Simulation summary

Q: What does r²SCAN give for Cs2AgCrCl6 (space group P-3m1, trigonal) (uniaxially strained by +2% along [11-20])?
A: The largest spin moment on one atom is 2.832 μB.

Q: What does PBE give for Sc2LaAlO6 (space group R3, rhombohedral) (at p = 6 GPa) (remark: doubtful)?
A: The mean electron mass is 1.34 m_e.

Q: What does LDA give for In4AsN3 (space group Cm)?
A: The volume is 18.0 Å³/atom.

Q: What does PET-MAD-S 1.6 (machine-learned potential) give for Ga3AlN2Sb2 (space group Cm)?
A: The volume is 18.3 Å³/atom.

Task: estimate the LDA result for trigonal Te (space group P3221) (-4.5% uniaxial strain along [1-100], other dimensions held).
Answer: lowest optical phonon at the zone centre (negative if imaginary) 73.57 cm⁻¹

Task: estimate the PBEsol result for In4PAs2Sb (space group R3m) (+1% biaxial strain in the (0001) plane).
Answer: strain normal to the (0001) plane -0.622 %

Q: What does PET-MAD-S 1.6 (machine-learned potential) give for ScNbSi2 (space group Pmn2_1, orthorhombic) (biaxially strained by +2.4% in the (010) plane) (remark: without LO-TO splitting)?
A: The top optical phonon is 395 cm-1.

Task: estimate the SevenNet-0 (machine-learned potential) result for Sr2Cu3O4Cl2 (space group I4/mmm, tetragonal).
Answer: volume 17.8 Å³/atom
When Sr2Cu3O4Cl2 (I4/mmm) is measured, the volume is 17.07 Å³/atom (diffraction).

Task: estimate the LDA result for Ru2PtNi (space group P4/mmm, tetragonal) (in the Fe2PtNi lattice).
Answer: net moment 0.00 μB/atom

Task: estimate the PET-OMat-S (machine-learned potential) result for InAl2N3 (space group P3m1, trigonal) (biaxially strained by -1.5% in the (0001) plane).
Answer: energy relative to the unstrained cell 6.310 meV/atom and mean in-plane stress, positive in tension -5.630 GPa

Q: What does HSE03 give for In2CS (space group R3m)?
A: The computed smallest direct gap is 0.334 eV.

Task: estimate the PBE+D3(BJ) result for NbWMo2Se8 (space group Imm2, orthorhombic) (biaxially strained by +0.75% in the (010) plane).
Answer: energy relative to the unstrained cell 1.413 meV/atom and mean in-plane stress, positive in tension 1.592 GPa

Task: estimate the GLLB-SC result for PbZnI4 (space group P3m1, trigonal).
Answer: mean electron mass 0.49 m_e

Q: What does PBE give for chernovite-(Y) (YAsO4) (+1.6% axial strain along [100] at fixed cross-section)?
A: The static permittivity is 10.7.

Q: What does PBEsol give for Si5GeN8 (space group Pm, monoclinic) (biaxially strained by +3% in the (001) plane)?
A: The mean electron mass is 0.46 m_e.

Task: estimate the PBE result for Hf3ZrS4Se4 (space group P3m1) (+2.4% biaxial strain in the (0001) plane).
Answer: hole mass (harmonic mean over directions) 0.600 m_e